Computed values

Task: estimate the r2SCAN+rVV10 result for La₂PI₂ [P3̄m1, trigonal].
Answer: atomic volume 35.3 Å³/atom

Q: What does r2SCAN meta-GGA give for Mg6Se5S [C2/m]?
A: The atomic volume is 20.0 Å³/atom.

Task: estimate the r2SCAN+rVV10 result for MnHfBr₆ [R3, rhombohedral].
Answer: atomic volume 29.6 Å³/atom

Task: estimate the r2SCAN meta-GGA result for KGe3P3 [Pmc21].
Answer: atomic volume 25.7 Å³/atom

Task: estimate the r2SCAN meta-GGA result for HfNiGa [P6̄2m, hexagonal].
Answer: atomic volume 15.2 Å³/atom

Q: What does r2SCAN meta-GGA give for YPt4In4 [P42/nmc]?
A: The atomic volume is 22.0 Å³/atom.

Task: estimate the r2SCAN+rVV10 result for TiTe4 [P4/mcc].
Answer: atomic volume 29.3 Å³/atom

When Fe4As5O13 (P-1) is measured, the volume is 13.43 Å³/atom (diffraction).
Q: What does r2SCAN+U give for Fe₄As₅O₁₃ [P1̄, triclinic]?
A: The atomic volume is 13.7 Å³/atom.